DFT results

Task: estimate the SevenNet-0 (machine-learned potential) result for AlGaP<sub>2</sub> (P-4m2, #115) (+0.8% uniaxial strain along [100]).
Answer: volume 21 Å³/atom

In the lab, CoF3 (R-3c) shows an ordered moment of 4.4 μB (rhombohedral VF3 type, for Co, neutron diffraction).
Q: What does r²SCAN give for CoF<sub>3</sub> (R-3c, #167)?
A: The density of states within about 0.2 eV of the Fermi level is 0.789 states/eV per atom, the spin polarisation near the Fermi level is -99.94 % and the largest spin moment on one atom is 3.252 μB.

Task: estimate the r²SCAN+SOC result for TaSiC<sub>2</sub> (P3m1, #156) (+1% biaxial strain in the (0001) plane) (remark: doubtful).
Answer: density of states within about 0.4 eV of the Fermi level 0.172 states/eV per atom

Experiment gives unstrained NiSi (Pnma) a volume of 12.15 Å³/atom (diffraction).
Task: estimate the r²SCAN result for NiSi (Pmmn, #59) (-1.2% uniaxial strain along [010]).
Answer: volume 11 Å³/atom